DFT results

Calculations on the (100) face of orthorhombic strontium tin oxide in Pnma, orthorhombic (5.8 Å film) with GGA-PBEsol yield an ionization potential of 4.88 eV. In the lab, SrSnO3 (Pnma) shows an ionisation energy of 8.024 eV (film, 11 nm, in situ UPS). Calculations on the (001) face of In2MoO6 (indium molybdenum oxide) in P42/mnm, tetragonal (19.3 Å film) with GGA-PBE yield a CBM depth below vacuum of 3.60 eV.